DFT results

r2SCAN+rVV10 run on ScGa₂AlN₄ in Pm, No. 6 finished: calculated bandgap = 3.17 eV
PET-OMat-S (machine-learned potential) run on BaRu₃Ni₂ in P6/mmm, No. 191 finished: mean atomic volume = 17.1 A^3/atom
PBEsol run on LiNbPt₂ in P4/mmm, No. 123 (remark: doubtful) finished: c33 = 180.6 GPa
HSE06 run on AuAlSnSe₄ in I4̄, No. 82 finished: strong optical absorption onset E_onset at 10 μm⁻¹ = 2.400 eV, reflectivity R(λ = 589 nm) = 25.72 %, n(589 nm) = 3.044, imaginary refractive index (589 nm) = 0.192, n(193 nm) = 2.256, imaginary refractive index (193 nm) = 1.647
r2SCAN run on Ag₂CdZn₃Ga₂S₈ in P1, No. 1, external pressure of 4 GPa finished: hole effective mass (harmonic mean over directions) = 0.566 m_0
vdW-DF2 run on α-KrF₂, external pressure of 1 GPa finished: calculated bandgap = 3.26 eV
r2SCAN run on TiPt₈ in I4/mmm, No. 139, -1% axial strain in the [001] direction finished: DOS near EF (about ±0.2 eV) = 0.889 states/eV per atom, elastic strain energy = 0.759 meV/atom, uniaxial stress (+ tensile, − compressive) = -1.605 GPa
PBEsol run on Ag₄CaBi₂ in C2/m, No. 12 finished: mean atomic volume = 22.3 A^3/atom
PBEsol run on SnHg2STe2 in P-3m1 finished: mean atomic volume = 25.7 A^3/atom
LDA run on Mg2PbF6 in P-31m finished: compression modulus = 85 GPa
vdW-DF-cx run on stannite Cu₂CdSnS₄ in I4̄2m, No. 121, uniaxially strained by +1% along [100], zero transverse strain finished: calculated bandgap = 0.00 eV [lab value: unstrained Cu2CdSnS4 (I-42m): band gap 1.45 eV]
BEEF-vdW run on TaV5Rh2 in P-4m2, -1% biaxial strain in the (001) plane finished: mean atomic volume = 14.1 A^3/atom
r2SCAN+rVV10 run on NiSnSe3 in C2/m finished: ΔHf = -0.29 eV per atom
vdW-DF3-opt1 run on SrRu₂GeAs in Fmm2, No. 42, ordered variant in I4mm finished: DOS near EF (about ±0.4 eV) = 0.487 states/eV per atom
PET-OMat-S (machine-learned potential) run on Mg₃ScTe₄ in Cmmm, No. 65 finished: mean atomic volume = 26.7 A^3/atom
PBEsol run on Pu₄SeS₃ in Pm3̄m, No. 221 finished: mean atomic volume = 21.7 A^3/atom